Computed values

CrMnO3F2 [Cmcm] / PBE+U / largest single-site spin moment (m_max) 4.600 μ_B
Mn3Sn [P63/mmc], -0.8% equibiaxial strain in (0001) / DFT-PBEsol / largest single-site spin moment (m_max) 1.600 μ_B / strain energy per atom 1.956 meV/atom / average of the two in-plane principal stresses (tension taken as positive) -3.007 GPa; vs measured: unstrained Mn3Sn (P63/mmc): ordered moment 3 μB (for Mn, by neutron diffraction)
Ba2GaFeO4F2 [I4/mmm] / DFT-r2SCAN / largest single-site spin moment (m_max) 4.074 μ_B
Cs2Mn3SiF12 [R-3m] / PBE+U / largest single-site spin moment (m_max) 4.680 μ_B
MnCl2 [C2/m], +1.5% shear strain between [010] and [100] / DFT (LDA) / largest single-site spin moment (m_max) 4.259 μ_B / strain energy per atom 0.316 meV/atom / shear stress σs 0.329 GPa
MnNbO4 [Cmmm] / DFT (LDA) (remark: not the ground state) / largest single-site spin moment (m_max) 2.426 μ_B
Eu8CoGa3 [P63mc] / PBE+U / largest single-site spin moment (m_max) 6.830 μ_B
LiCoF4 [P21/c] / PBE0 (remark: not the ground state) / largest single-site spin moment (m_max) 3.172 μ_B; vs measured: ordered moment 3.62 μB (for Co, 2 K, neutron powder diffraction)